First-principles data

1. gamma-nickel: DFT (PBEsol) density of states within about 0.2 eV of the Fermi level 1.630 states/eV per atom, mean Fermi velocity 2.920 10⁵ m/s, spin polarisation near the Fermi level -79.28 %, largest spin moment on one atom 0.659 μB [observed: ordered moment 0.6 μB (fcc, for Ni, 0 K, neutron diffraction)]
2. AlBN2(11-20) surface (R3m), 5.7 Å thick film: MACE-MPA-0 (machine-learned potential) surface energy 0.46 J/m²
3. Si4TaTi (F222), neutral Ta_{Ti} defect, 36-atom supercell, referenced to the pure elements: DFT (r2SCAN) (remark: doubtful: it includes the strain energy of another functional's geometry) defect formation energy 0.40 eV
4. WAsI (Pm): DFT (r2SCAN) (remark: doubtful: it includes the strain energy of another functional's geometry) energy of formation 0.20 eV per atom
5. rock-salt MgSe (Fm-3m), neutral O interstitial, 32-atom cell, Se-rich: DFT (r2SCAN) (remark: doubtful: it includes the strain energy of another functional's geometry) defect formation energy -0.94 eV
6. HfZr4N5 (I4/m): PW91 density of states within about 0.4 eV of the Fermi level 0.321 states/eV per atom
7. cubic GaS8V4(001) surface, 9.7 Å thick film: DFT (r2SCAN) theoretical band gap 0.00 eV [observed: bulk GaS8V4 (cubic lacunar spinel, F-43m): band gap 0.26 eV (single crystal, 300 K, infrared reflectivity)]
8. AlGa3La4O12 (R-3): PBE+D3(BJ) mean electron mass 0.56 electron masses